Calculated properties

crystal; space group; case; observed; method; volume per atom [Å^3/atom]
Ga2SSb2Se5; Cm, No. 8; -; -; rev-vdW-DF2; 25
AuBa2Bi2Cu; P-6m2, No. 187; pressure: 6 GPa; -; PBEsol; 27
rock-salt plutonium antimonide; -; -; volume = 30.39 Å³/atom (diffraction); MACE-MPA-0 (machine-learned potential); 31
CoCuAuNi2; P4mm; -; -; EAM (force field); 12
AgCu3Ru2; Amm2, No. 38; -; -; r2SCAN+SOC; 13
HfO2Se2Zr; Pmm2, No. 25; pressure: 4 GPa; -; MACE-MPA-0 (machine-learned potential); 19
Au2HgGeS3Se; Cm; -; -; PET-OMAD-S (machine-learned potential); 23
V2Sn3SSe9; P3m1; -; -; r2SCAN+rVV10; 24
TaPt2; Fd-3m; -; TaPt2 (Cmcm): volume = 15.90 Å³/atom (diffraction); revTPSS; 16
C14H14N4O6; P-1, No. 2; pressure: 2 GPa; C14H14N4O6 (P-1) at ambient pressure: volume = 8.87 Å³/atom (100 K, diffraction); r2SCAN+D3(BJ); 8
Cr2V3; R-3m, No. 166; -; -; r2SCAN; 12
cesium trifluorostannate (CsSnF3); R3c, No. 161; -; CsSnF3 (P21/c): volume = 22.72 Å³/atom (296 K, diffraction); r2SCAN; 23
Sc8ZrP6; R-3; at 1.5 GPa; -; r2SCAN; 20
In2MoO6; I-42m, No. 121; -; -; PBEsol; 13
AuV2; C2/m, No. 12; -; -; r2SCAN+rVV10; 14
H2O4U; Cmce, No. 64; biaxial ε∥ = +3%, (100) plane; unstrained H2O4U (Pbca): volume = 12.59 Å³/atom (diffraction); PBEsol; 11